Calculated properties

PbFe4As10O22 [P-1], +0.5% biaxial strain in the (001) plane / r2SCAN+rVV10 (remark: not the ground state) / cell volume per atom 15 A^3/atom [lab value: unstrained PbFe4As10O22 (P-1): volume = 15.02 Å³/atom (diffraction)]